anti-bixbyite Mg₃N₂, Cd_Mg center, 1/24 substitution by hybrid DFT (HSE06) -> lattice constant a 9.956 Å, mean distance from the doped site to its 4 nearest neighbours 2.275 Å, change in volume per atom 1.119 %
monoclinic YSc₄AlN₆ (No. 8), Se_N center (next to 1 Al, 3 Sc and 2 Y), 1/12 substitution by DFT (r2SCAN) -> lattice constant a 17.01 Å, lattice constant b 3.331 Å, lattice constant c 5.610 Å, mean distance from the doped site to its 6 nearest neighbours 2.534 Å, change in volume per atom 7.572 %
monoclinic La₃Ru₂Sn₇ (No. 10), As_Sn center (site 2 of 4), 1/14 substitution by DFT (r2SCAN) -> lattice constant a 4.720 Å, lattice constant b 4.686 Å, lattice constant c 14.07 Å, mean distance from the doped site to its nearest neighbour 2.395 Å, change in volume per atom -1.437 %
tetragonal La₂Pd₅Zn₂ (No. 123), Ba_La center (16-fold site), 1/8 substitution by DFT (r2SCAN) -> lattice constant a 4.286 Å, lattice constant c 9.349 Å, mean distance from the doped site to its 16 nearest neighbours 3.356 Å, change in volume per atom 1.024 %
tetragonal YB₄ (No. 127), S_B center (site 2 of 3), 6.25% S-doped by DFT (r2SCAN) -> lattice constant a 7.167 Å, lattice constant c 4.101 Å, mean distance from the doped site to its 3 nearest neighbours 1.892 Å, change in volume per atom 3.913 %
VSnS2Se2 (Pm) by r²SCAN+D3(BJ) -> lattice constant a 5.853 Å, lattice constant b 3.537 Å, lattice constant c 6.389 Å, density 4.918 g/cm³, mean distance to the nearest neighbour 2.462 Å, β of the conventional cell 90.28 °
La2TiIr4Ge3 (C222) by DFT (r2SCAN) -> lattice constant a 5.929 Å, lattice constant b 5.930 Å, lattice constant c 10.70 Å
cubic Sc₃SiC (No. 221), Sn_Si center, 1/7 substitution by DFT (r2SCAN) -> lattice constant a 4.433 Å, mean distance from the doped site to its 12 nearest neighbours 3.179 Å, change in volume per atom 1.005 %
InGaSTe (P-6m2), I substituting for Te, 1 in 8 by r²SCAN+D3(BJ) -> lattice constant a 3.940 Å, lattice constant c 16.79 Å, mean distance from the doped site to its 3 nearest neighbours 2.955 Å, change in volume per atom -0.309 %
orthorhombic Ta₅Ru₆Cu (No. 71) by DFT (r2SCAN) -> lattice constant a 4.411 Å, lattice constant b 6.258 Å, lattice constant c 13.21 Å, density 14.34 g/cm³, mean distance to the nearest neighbour 2.671 Å, shortest distance between two atoms 2.626 Å
hexagonal Y₃Au₂Al₃ (No. 189) by DFT (r2SCAN) -> lattice constant a 7.344 Å, lattice constant c 3.840 Å
trigonal MgCdZn₄O₆ (No. 143), Al_Zn center (site 1 of 2), 1/12 substitution by DFT (r2SCAN) -> lattice constant a 5.706 Å, lattice constant c 5.289 Å, mean distance from the doped site to its 4 nearest neighbours 1.802 Å, change in volume per atom -0.142 %
tetragonal CsRbMg₂Sb₂ (No. 99) by DFT (r2SCAN) -> lattice constant a 4.918 Å, lattice constant c 8.837 Å
A15 V3Sn (Pm-3n), Mo substituting for V, 1 in 24 by DFT (r2SCAN) -> lattice constant a 4.941 Å, mean distance from the doped site to its 14 nearest neighbours 2.878 Å, change in volume per atom 0.400 %
orthorhombic W₇Ag (No. 65) by DFT (r2SCAN) -> lattice constant a 3.173 Å, lattice constant b 4.449 Å, lattice constant c 18.18 Å, density 18.04 g/cm³, mean distance to the nearest neighbour 2.726 Å, shortest distance between two atoms 2.719 Å
Pd3B (Pnma), Ag substituting for Pd (14-fold site), 8.33% Ag by DFT (r2SCAN) -> lattice constant a 5.522 Å, lattice constant b 7.652 Å, lattice constant c 4.871 Å, mean distance from the doped site to its 2 nearest neighbours 2.329 Å, change in volume per atom 1.195 %
AgCo₂NiF₈, (010)-oriented film, with a thickness of about 10 Å, orientation given in the ordered crystal's own axes by DFT (PBEsol) (remark: not the ground state) -> lattice constant a 6.467 Å, lattice constant b 6.628 Å, mean distance to the nearest neighbour 1.990 Å, height between the outermost atoms 9.205 Å
hexagonal Fe₆Al₂B (No. 189) by DFT (PBEsol) -> lattice constant a 6.361 Å, lattice constant c 2.810 Å, density 6.744 g/cm³, mean distance to the nearest neighbour 2.245 Å, mean distance from Al to its 9 nearest neighbours 2.466 Å
orthorhombic Ta₃GeN (No. 63) by DFT (r2SCAN) -> lattice constant a 3.332 Å, lattice constant b 10.47 Å, lattice constant c 8.177 Å
orthorhombic WIrCo₂ (No. 63) by DFT (r2SCAN) -> lattice constant a 5.294 Å, lattice constant b 9.010 Å, lattice constant c 4.216 Å, density 16.31 g/cm³, mean distance to the nearest neighbour 2.540 Å, shortest distance between two atoms 2.532 Å
triclinic Ga₂AlPSb₂ (No. 1) by DFT (PBEsol) -> lattice constant a 4.171 Å, lattice constant b 8.340 Å, lattice constant c 9.319 Å
hexagonal LaGaBi₂ (No. 191) by DFT (r2SCAN) -> lattice constant a 13.70 Å, lattice constant c 4.388 Å; vs experimental value: a = 13.548, c = 4.394 Å (295 K, diffraction)
tetragonal In₄AlSb₅ (No. 119), Te_Sb center (site 3 of 3), 10% Te-doped by DFT (r2SCAN) -> lattice constant a 4.613 Å, lattice constant c 32.62 Å, mean distance from the doped site to its 4 nearest neighbours 2.938 Å, change in volume per atom 2.136 %
rhombohedral GeBi₂Te₄ (No. 166), Zr_Bi center, 1/8 substitution by r²SCAN+rVV10 -> lattice constant a 4.335 Å, lattice constant c 41.70 Å, mean distance from the doped site to its 6 nearest neighbours 2.947 Å, change in volume per atom -0.627 %
hexagonal Zr₅MnSb₃ (No. 193), W_Zr center (8-fold site), 1/20 substitution by DFT (r2SCAN) -> lattice constant a 8.637 Å, lattice constant c 5.793 Å, mean distance from the doped site to its 8 nearest neighbours 2.979 Å, change in volume per atom -1.512 %
hexagonal HfCo₆As₄ (No. 187) by DFT (PBEsol) -> lattice constant a 6.692 Å, lattice constant c 3.539 Å
Sc₂InN, (101̄0)-oriented film, with a thickness of about 14 Å, orientation given in the ordered crystal's own axes by DFT (PBEsol) -> lattice constant a 3.234 Å, lattice constant b 14.78 Å, mean distance to the nearest neighbour 2.401 Å, height between the outermost atoms 13.06 Å
monoclinic Mg₂ScCu₉ (No. 12) by DFT (r2SCAN) -> lattice constant a 8.480 Å, lattice constant b 4.896 Å, lattice constant c 8.471 Å
trigonal AlSnO₃ (No. 162), Cd_Al center, 1/6 substitution by DFT (r2SCAN) -> lattice constant a 5.057 Å, lattice constant c 6.482 Å, mean distance from the doped site to its 6 nearest neighbours 2.161 Å, change in volume per atom 3.950 %
tetragonal Rh₄Cu₅ (No. 139), Ni_Cu center (next to 4 Cu and 8 Rh), 1/15 substitution by DFT (r2SCAN) -> lattice constant a 7.859 Å, lattice constant c 3.666 Å, mean distance from the doped site to its 12 nearest neighbours 2.610 Å, change in volume per atom -0.347 %
cubic Pd₃In₇ (No. 229), Au_Pd center, 1/12 substitution by DFT (r2SCAN) -> lattice constant a 9.520 Å, mean distance from the doped site to its 9 nearest neighbours 2.872 Å, change in volume per atom 0.644 %
trigonal SnHgS₂ (No. 156) by DFT (r2SCAN) -> lattice constant a 3.656 Å, lattice constant c 9.701 Å